Calculated properties

Compound  Space group  System  Method  Volume [Å³/atom]  experiment
vanadium trifluoride oxide  P21/c, No. 14  +0.75% (010) biaxial strain  PBE+D3(BJ)  14.1  unstrained VOF3 (P21/c): volume = 13.02 Å³/atom (183 K, diffraction)
W3MnB2C  Cmcm, No. 63  -  PBE  10.4  -
Sn2ZrTiO6  Pmm2, No. 25  +3% [010] uniaxial strain  PBEsol  13.6  -
Pt4GeSi  C2/m, No. 12  -  MACE-MPA-0 (machine-learned potential)  15.8  -
In3AlN2Sb2  Cmm2, No. 35  -  rev-vdW-DF2  23.0  -
HfTiTaN3  P3m1, No. 156  -  PBE  10.7  -
HfO2  C2/m  -  r²SCAN  14.3  HfO2 (P21/c): volume = 11.53 Å³/atom (diffraction)
BiSbTe3  C2/m, No. 12  -  r2SCAN+D3(BJ)  33.9  -
Sr2HfRuO6  C2/m  +2% biaxial strain in the (001) plane  MACE-MPA-0 (machine-learned potential)  13.5  -
W3NbS4Te4  Pm  -  PBE+D3(BJ)  21.6  -
HfMoN2  C2/m, No. 12  -  PBEsol  10.7  -
RbCuF3  Pm-3m  -  SevenNet-0 (machine-learned potential)  14.2  -
SrCaSn2O6  P4/mmm, No. 123  -  rigid-ion Morse (force field)  13.2  -
Tb4CoGa12  Im-3m, No. 229  -  PBE  18.7  -
BaTiO3  C2221  +1.6% biaxial strain in the (001) plane  PET-OMAD-S+D3(BJ) (machine-learned potential)  13.0  unstrained BaTiO3 (R3m): volume = 12.85 Å³/atom (diffraction)
In6P4AsSb  Cm, No. 8  -  PBE  28.5  -